{"compound": "rhombohedral CuScO2", "system": "Si substitutional on O (Si_O), substituted fraction x = 1/14", "method": "r2SCAN meta-GGA", "theoretical largest energy gap near the Fermi level [eV]": 1.268, "theoretical energy gap between occupied and unoccupied states [eV]": 0.020, "expt.": "undoped CuScO2 (3-layer polytype, R-3m): optical gap 3.88 eV (powder, UV-vis absorption spectra)"}
{"compound": "tetragonal Cs4TeHI", "space_group": "#107", "system": "neutral Te antisite on the I site (Te_I), supercell of 35 atoms", "method": "DFT (PBEsol)", "theoretical largest energy gap near the Fermi level [eV]": 2.266, "theoretical energy gap between occupied and unoccupied states [eV]": 0.000}
{"compound": "orthorhombic TiGeO4", "space_group": "#26", "system": "neutral vacant Ti site (Va_Ti), supercell of 24 atoms", "method": "HSE06 hybrid DFT", "remark": "doubtful", "theoretical largest energy gap near the Fermi level [eV]": 2.231}
{"compound": "orthorhombic MnZn2PN4", "space_group": "#42", "method": "r²SCAN+rVV10", "theoretical largest energy gap near the Fermi level [eV]": 0.795, "theoretical energy gap between occupied and unoccupied states [eV]": 0.206}
{"compound": "orthorhombic CdMgSeTe", "space_group": "#24", "method": "DFT (PBEsol)", "theoretical largest energy gap near the Fermi level [eV]": 1.225, "theoretical energy gap between occupied and unoccupied states [eV]": 1.225}
{"compound": "cubic perovskite strontium metasilicate", "system": "Nb substitutional on Si (Nb_Si), substituted fraction x = 1/8", "method": "r2SCAN meta-GGA", "remark": "doubtful: the run may have ended in a false, metastable or unconverged electronic or spin state", "theoretical largest energy gap near the Fermi level [eV]": 3.100, "theoretical energy gap between occupied and unoccupied states [eV]": 0.000}
{"compound": "orthorhombic TiCs2Sb2", "space_group": "#72", "system": "neutral Cs self-interstitial (Cs_i), supercell of 30 atoms", "method": "PBEsol0", "theoretical largest energy gap near the Fermi level [eV]": 1.448, "theoretical energy gap between occupied and unoccupied states [eV]": 1.448, "total spin magnetic moment of the cell [Bohr magnetons]": 1, "highest spin moment of any atom [Bohr magnetons]": 0.617}
{"compound": "WO3", "space_group": "P-421m", "method": "r2SCAN meta-GGA", "theoretical largest energy gap near the Fermi level [eV]": 1.617, "theoretical energy gap between occupied and unoccupied states [eV]": 1.617, "expt.": "WO3 (γ, monoclinic I): band gap 2.6 eV (298 K)"}
{"compound": "hexagonal Zn8CS7", "space_group": "#186", "system": "two solute atoms far from each other", "method": "DFT-LDA", "theoretical largest energy gap near the Fermi level [eV]": 1.911, "theoretical energy gap between occupied and unoccupied states [eV]": 0.000}
{"compound": "InBiO4", "space_group": "P2/c", "method": "HSE06 hybrid DFT", "theoretical largest energy gap near the Fermi level [eV]": 1.351, "theoretical energy gap between occupied and unoccupied states [eV]": 1.138}
{"compound": "orthorhombic PdRb2F2Cl2", "space_group": "#25", "method": "HSE06 hybrid DFT", "remark": "doubtful", "theoretical largest energy gap near the Fermi level [eV]": 3.377}
{"compound": "Hg2TeBr3", "space_group": "P21/c", "method": "DD-RSH-CAM", "theoretical largest energy gap near the Fermi level [eV]": 3.095, "theoretical energy gap between occupied and unoccupied states [eV]": 3.095, "expt.": "band gap 2.03 eV (optical absorption edge)"}